Within DFT (PBEsol), Au5In [R32] is found to have a compression modulus of 152 GPa.
Ca2N2Se [C2/c] was studied in PET-MAD-S 1.6 (machine-learned potential), where its atomic volume equals 18.8 Å³ per atom.
ZrMoN [Pmn21] was studied in r2SCAN+SOC, where its E_form equals -0.86 eV per atom.
2H-WTe2 (+2.4% equibiaxial strain in (0001), other strain components zero) was studied in hybrid DFT (HSE06), where its calculated energy band gap equals 0.97 eV. In the lab, WTe2 (1T' monolayer, Pmn21) shows a band gap of 0.06 eV (monolayer, film, ARPES).
In4P3Sb [Pmm2] was studied in DFT (r2SCAN), where its highest zone-center phonon frequency of the computed cell equals 321.5 cm-1.
Within HSE03, YCu2P2 [P-3m1] is found to have a near-Fermi-level density of states (DOS, window half-width ≈ 0.2 eV) of 0.414 states/eV per atom.
Within SevenNet-0 (machine-learned potential), B20 PtAl [P213] is found to have a wavenumber of the lowest-lying optical phonon at the Brillouin zone centre (negative if imaginary) of 65.58 cm-1.
hexagonal Nb3N [P-6m2] (at the lattice parameters of Re3N) was studied in PET-MAD-S 1.6 (machine-learned potential), where its wavenumber of the lowest-lying optical phonon at the Brillouin zone centre (negative if imaginary) equals -134.8 cm-1.
Within DFT (PBEsol), hexagonal Zr3Ti3Ge2P [P-62m] is found to have a compression modulus of 150 GPa.
YZrTe [P4/nmm] was studied in DFT (PBEsol), where its compression modulus equals 91 GPa.
monoclinic La2AgAuIn2Ga4 [C2] was studied in DFT (PBEsol), where its longitudinal sound velocity v_l (polycrystalline) equals 3.883 km s⁻¹, its speed of sound (shear waves, polycrystal) equals 2.028 km s⁻¹ and its θ_D^el equals 242.6 K.
Within optB88-vdW, hexagonal La2AuSi3 [P-6m2] is found to have an atomic volume of 23.1 Å³ per atom.
trigonal InGa2Al3As6 [P3m1] was studied in hybrid DFT (HSE06), where its calculated smallest valence-to-conduction band gap at the same k-point equals 1.364 eV.
Within DFT (PBEsol), trigonal Lu2AuCuGe2 [P3m1] is found to have a compression modulus of 108 GPa.
Within hybrid DFT (HSE06), tetragonal PbTiO3 [P4mm] (under uniaxial strain of -3.6% in the [100] direction, other dimensions fixed) is found to have a calculated energy band gap of 2.86 eV.
tetragonal Pd5ZnAs [P4/mmm] was studied in vdW-DF3-opt1, where its wavenumber of the lowest-lying optical phonon at the Brillouin zone centre (negative if imaginary) equals 86.91 cm-1.
orthorhombic ScCoC2 [Amm2] was studied in N12-SX, where its near-Fermi-level density of states (DOS, window half-width ≈ 0.2 eV) equals 0.136 states/eV per atom.
rhombohedral Hf2TaV3N6 [R32] (at the lattice parameters of Hf2TaNb3N6) was studied in r2SCAN-L, where its calculated energy band gap equals 0.00 eV.
Within DFT-LDA, Ag5Pt [Pmmm] is found to have an E_form of 0.01 eV per atom.
Within DFT (r2SCAN), orthorhombic Rb2PN5 [Fmmm] is found to have a mass density of 2.818 g/cm³, a mean NN distance of 1.769 angstrom, a unit-cell parameter a of 7.454 angstrom, a unit-cell parameter b of 8.931 angstrom, a lattice parameter c of 9.629 angstrom and a mean nearest-neighbor distance d_NN(N) of 1.310 angstrom.
Within DFT (PBEsol), tetragonal YTaAl [P4/nmm] is found to have a Drude ħω_p (rms average over x, y and z) of 3.455 eV, a Drude ħω_p (ab-plane component) of 3.982 eV, a ħω_p,c of 2.024 eV, a ρ × λ (directional average) of 17.27 10⁻¹⁶ Ω m², a basal-plane ρλ of 13.44 10⁻¹⁶ Ω m² and a ρ_0 × λ (∥ c) of 40.15 10⁻¹⁶ Ω m².
orthorhombic RaMg2TeS2 [Immm] was studied in DFT (r2SCAN) (remark: without LO-TO splitting), where its highest optical phonon frequency at Γ equals 311 cm-1.
Within DFT (r2SCAN), rhombohedral NaLuSb2O6 [R3] is found to have a mass density of 6.151 g/cm³, a mean NN distance of 2.038 angstrom and a unit-cell parameter a of 5.546 angstrom.
SrZn2Bi2 [C2/m] was studied in rMS-RPBEl, where its calculated energy band gap equals 0.00 eV.
CuGeP2 [I-42d] was studied in hybrid DFT (HSE06), where its wavenumber of the lowest-lying optical phonon at the Brillouin zone centre (negative if imaginary) equals 98.50 cm-1.
tetragonal EuB2 [I4/mmm] (at the lattice parameters of EuC2) was studied in DFT (r2SCAN), where its near-Fermi-level density of states (DOS, window half-width ≈ 0.2 eV) equals 0.911 states/eV per atom, its average Fermi velocity equals 3.122 10⁵ m/s, its spin polarization P close to the Fermi level equals 46.08 % and its max. atomic spin moment m_s equals 6.411 μ_B.
tetragonal AgAl2AsSe2 [I-4m2] was studied in vdW-DF-C09 (remark: without LO-TO splitting), where its highest optical phonon frequency at Γ equals 399 cm-1.
Within r2SCAN+SOC, monoclinic Au2SiSe3 [Cc] is found to have an E_form of -0.19 eV per atom.
orthorhombic CsAuHgTe2 [Cmme] was studied in r2SCAN+D3(BJ)-ATM, where its ε(0) equals 13.4.
Ta3ZrW2 [P4/mmm] was studied in hybrid DFT (HSE06), where its calculated energy band gap equals 0.00 eV.
Within DFT (PBEsol), BeZn4S4Te [R3m] (-3.6% uniaxial strain along [11-20]) (remark: without LO-TO splitting) is found to have a highest optical phonon frequency at Γ of 589 cm-1.
trigonal SrCaAu2Ga2 [P-3m1] was studied in hybrid DFT (HSE06), where its compression modulus equals 54 GPa.